Computed values

Task: estimate the WC result for K3Cu3P2 (R-3m) (at 4 GPa).
Answer: average volume per atom 20.2 Å³ per atom
Experimentally, K3Cu3P2 (R-3m) at ambient pressure has a volume of 23.53 Å³/atom (diffraction).

Task: estimate the SevenNet-0 (machine-learned potential) result for Rh5 Zn1 (P4/mmm) (+1.6% equibiaxial strain in (001)).
Answer: average volume per atom 14.4 Å³ per atom